First-principles data

When Cd2SeBr2 in R-3m is calculated with r²SCAN+rVV10 with independent particles and r²SCAN+rVV10's gap, the ion-clamped dielectric constant within the independent-particle approximation (IPA) is 6.04 and the polarization anisotropy of the absorption onset is 0.44 eV.
Experiment gives BaZnO2 (P3121) a volume of 16.84 Å³/atom (diffraction). When BaZnO₂ (barium zincate) in P3₁21 is calculated with r²SCAN+rVV10, the average volume per atom is 17 A^3/atom.
We ran r²SCAN+rVV10 on AgPt₃Sb₃Zr₂ in Imm2 and found that its conduction-band density of states effective mass is 0.67 m₀, its lightest principal electron mass is 0.57 m₀, its largest principal value of the conduction-band effective mass tensor is 1.45 m₀, its vertical energy gap from the conduction band edge to the next band up is 0.53 eV, its valence-band DOS effective mass is 0.60 m₀ and its smallest principal effective mass of holes is 0.15 m₀.
When Ga₂SiSr in Cmcm is calculated with r²SCAN+rVV10, the enthalpy of formation is -0.5 eV per atom.
When Lu2Cu2Pb in Cmmm is calculated with r²SCAN+rVV10, the enthalpy of formation is -0.4 eV per atom.
When NaS₄ScZn₂ in P3m1 is calculated with r2SCAN, the net magnetic moment μ is 0.0 μB per atom.
We ran HSE06 on SiOSe in P21/c and found that its calculated Eg (direct) is 4.42 eV.
When Ba2HgSi in Fm-3m is calculated with r2SCAN, the average volume per atom is 34 A^3/atom.
We ran r²SCAN, of the electrons alone on BiC2O3 in C2/m and found that its double refraction is 0.333 and its index of refraction (n) is 2.087.
We ran r2SCAN on AlReSi in Cmcm and found that its net magnetic moment μ is 0.0 μB per atom.
When ClLaTe in Pnma is calculated with HSE06+D3, the calculated energy band gap is 1.4 eV.
When B₆CrLaV in Imm2 is calculated with r2SCAN, the enthalpy of formation is -0.6 eV per atom.
We ran r2SCAN on AcAl₂LaO₆ in P4/mmm and found that its net magnetic moment μ is 0.0 μB per atom.
We ran HSE06 on HfO₂Se₂Zr in P4mm and found that its calculated Eg (direct) is 2.22 eV.
When Li₃VO₄ (lithium orthovanadate) in P4̄3m (temperature: 300) is calculated with Boltzmann equation in PET-MAD, on a structure that the potential relaxed and DFT didn't, the wave-like tunneling fraction of κL at 300 K from the Boltzmann transport equation with a machine learning potential is 2 %, the proportion of heat-carrying phonon scattering due to 4-phonon interactions at 300 K (Peierls-Boltzmann equation, machine-learning force field) is 6 % and the phonon MFP at 50% of cumulative κL at 300 K from the Boltzmann transport equation with an MLIP is 35.1 nm.
When WRu2B5 in P-6m2 is calculated with r2SCAN, the density ρ is 9.70 g/cm³, the formation energy ΔEcp relative to the most competing phases is 40 meV atom⁻¹, the atomisation energy per atom is 6.76 eV per atom and the density of states at the Fermi level is 0.31 per eV per atom.
We ran r²SCAN+rVV10 on H₄I₂NNa in F4̄3m and found that its enthalpy of formation is -0.7 eV per atom.
We ran PBE on Al₂Li₂Re in R3̄m and found that its enthalpy of formation is -0.1 eV per atom.
When AgAuMgO₄ in Imma is calculated with r2SCAN, the density ρ is 6.64 g/cm³ and the atomisation energy per atom is 3.61 eV per atom.
When As₄CuInSi₂ in I4̄ is calculated with HSE06, the net magnetic moment μ is 0.0 μB per atom.
When SrCaCu4Si4 in P4/mmm is calculated with r2SCAN, the integrated solar absorptance A_sol of an optically flat surface is 43 %, the Q_LSP (−ε′/ε″) at 555 nm is 0.00, the reflectivity at 555 nm is 35 %, the T_vis (daylight, 10 nm thick film) is 44 %, the ΔR between polarizations at 555 nm is 3 points and the second-largest principal plasma energy ħω_p as a fraction of the largest is 0.88.
We ran r²SCAN+rVV10 on AgBa₂Br₂S₂ in I4/mmm and found that its enthalpy of formation is -1.8 eV per atom.
When F₆Mg₂Pb in P3̄1m is calculated with r²SCAN+rVV10, the density ρ is 4.97 g/cm³, the formation energy ΔEcp relative to the most competing phases is 37 meV atom⁻¹ and the atomisation energy per atom is 4.75 eV per atom.
When HoKO₆Ti₂ in Pbcm is calculated with r²SCAN, of the electrons alone, at long wavelengths, the index of refraction (n) is 2.305 and the double refraction is 0.096.